Calculated properties

Crystal & Symmetry & System & Theory & Result & measured \\
\hline
Ti2Ta2In & I4/mmm & - & DFT-r2SCAN & volume 18.2 Å³ per atom & - \\
tetragonal RbInTe2 & I4/mcm & - & DFT-HSE06 & energy of formation -0.84 eV per atom & - \\
Ag2HgGeSe2S2 & C2 & As on S's site & the study of a defect (r2SCAN+rVV10, against HSE06's band edges) & defect's formation energy in mid-gap, under the growth that favours it 0.83 eV & - \\
In2AsSe & P4/mmm & (001) surface & r2SCAN+rVV10 & surface energy 0.53 J/m² & - \\
hexagonal Ta2CuGa3 & P6_3/mmc & compare: mixture & DFT-PBEsol & volume in PBEsol 14.46 Å³ per atom; formation energy in PBEsol -0.270 eV per atom & - \\
orthorhombic Ag4Cd3Sn (001) & Pmma & - & DFT-r2SCAN & surface energy 0.57 J/m² & - \\
tetragonal TiIn & P4/mmm & - & DFT-r2SCAN & largest atomic moment 1.07 μB; magnetisation 0.00 T; size of the spin polarisation at Fermi level 0.00 %; lead of parallel spins over the best other order -17 meV per magnetic atom & - \\
Zn3N2 & Ia-3 & no spin & r2SCAN+rVV10 & calculated least direct gap 0.12 eV & Zn3N2 (cubic anti-bixbyite, Ia-3): optical gap 1.32 eV (film, optical transmittance and reflectance) \\